How well do first-principles methods describe Nd2Co7B3 (P6/mmm)?

### Volume
| source | value | notes |
|---|---|---|
| lab | 12.12 Å³/atom | diffraction |
| DFT-r2SCAN | 11.96 Å³/atom | calculated |